{"compound": "spinel ZnFe2O4", "method": "BLYP", "K0 [GPa]": 144, "experiment": "bulk modulus = 182.4 GPa (franklinite, single crystal, adiabatic, synthetic crystal, ultrasonic)"}
{"compound": "δ-MoN", "space_group": "P63mc", "method": "revPBE", "K0 [GPa]": 320, "experiment": "bulk modulus = 345 GPa (powder, synchrotron X-ray diffraction in a diamond anvil cell)"}
{"compound": "pyrochlore Y2Ti2O7", "space_group": "Fd-3m", "method": "PBE+D3", "K0 [GPa]": 193, "experiment": "bulk modulus = 170.7 GPa (single crystal, resonant ultrasound spectroscopy)"}
{"compound": "V2AlC MAX phase", "space_group": "P63/mmc", "method": "DFT-r2SCAN", "K0 [GPa]": 186, "experiment": "bulk modulus = 152 GPa (sound velocities)"}
{"compound": "B3 Ca4 Gd1 O10", "space_group": "Cm", "method": "RPBE", "K0 [GPa]": 86}
{"compound": "δ-WC", "method": "r²SCAN0", "K0 [GPa]": 439, "experiment": "bulk modulus = 384 GPa (WC-type (Bh), given as compressive modulus)"}
{"compound": "B2 C1 Ni2 Y1", "space_group": "I4/mmm", "method": "MS2", "K0 [GPa]": 192, "experiment": "bulk modulus = 180 GPa (body-centred tetragonal borocarbide, single crystal, resonant ultrasound spectroscopy)"}
{"compound": "Te1 Zn1", "space_group": "F-43m", "method": "RPBE", "K0 [GPa]": 38, "experiment": "bulk modulus = 51 GPa"}
{"compound": "Ga1 N1 Ti2", "space_group": "P6_3/mmc", "method": "revPBE", "K0 [GPa]": 151, "experiment": "bulk modulus = 189 GPa (hexagonal, fit to compression data up to about 50 GPa)"}
{"compound": "α-BeH2", "space_group": "Ibam", "method": "DFT-r2SCAN", "K0 [GPa]": 26}
{"compound": "HoMnO3", "space_group": "P63cm", "method": "DFT-PBEsol", "K0 [GPa]": 171}
{"compound": "brucite Mg(OH)2", "space_group": "P-3m1", "method": "revTPSS, Reuss's bound, as under hydrostatic pressure", "K0 [GPa]": 39, "experiment": "bulk modulus = 42 GPa (quasi-hydrostatic compression)"}
{"compound": "BaV2O6·H2O", "space_group": "P2_12_12_1", "method": "r²SCAN0, Reuss's bound, as under hydrostatic pressure", "K0 [GPa]": 32}
{"compound": "ZrSi2", "space_group": "Cmcm", "method": "DFT-HSE06", "K0 [GPa]": 136}
{"compound": "griceite (LiF)", "method": "HSEsol", "K0 [GPa]": 78, "experiment": "bulk modulus = 67 GPa (cubic, polycrystal, 293 K)"}
{"compound": "C14 Laves phase TiCr2", "method": "SCAN", "K0 [GPa]": 218, "experiment": "bulk modulus = 159 GPa (C14)"}